DFT results

At the rSCAN level, Mg3Sb2 (space group Pn-3m) shows a computed smallest direct gap of 0.814 eV. At the HSEsol level, rhombohedral InAlO3 (space group R32, #155) shows a computed smallest direct gap of 4.151 eV. According to r²SCAN, Y2WO6 (space group Cmce) has a computed smallest direct gap of 0.874 eV. At the PW91 level, TiPtSi (space group F-43m) (-1.6% biaxial strain in the (001) plane) shows a computed smallest direct gap of 1.579 eV. At the GW (G0W0@PBE) level, trigonal ScCu2GaO4 (space group P-3m1, #164) (in the ScCu2InO4 lattice) shows a computed smallest direct gap of 2.028 eV. At the WC level, Cu4In3AlO8 (space group P2/m) (at 4 GPa) shows a computed smallest direct gap of 0.637 eV. At the PBE+D3(BJ) level, γ-InSe (space group R3m, #160) shows a computed smallest direct gap of 0.295 eV. Experimentally, it has a smallest direct gap of 1.35 eV (rhombohedral). At the HSE06@PBE level, cubic KLaHf2O6 (space group Fm-3m, #225) (at 9 GPa) shows a computed smallest direct gap of 5.034 eV. At the HSE06@PBE level, monoclinic ordered Cd0.75Zn0.25S (space group Cm, #8) (uniaxially strained by -2.4% along [100]) shows a computed smallest direct gap of 2.234 eV. According to HSE06@PBE, a 2D sheet of BiSbSeTe2 has a computed smallest direct gap of 1.425 eV. According to PBE0@PBE, rhombohedral BN has a computed smallest direct gap of 6.824 eV. Experimentally, BN (hexagonal (layered), P63/mmc) has a smallest direct gap of 6.42 eV (film, 300 K, photocurrent excitation spectroscopy). According to PBE, SnSi4C5 (space group R3m) (+1.6% uniaxial strain along [0001], other dimensions held) has a computed smallest direct gap of 2.226 eV.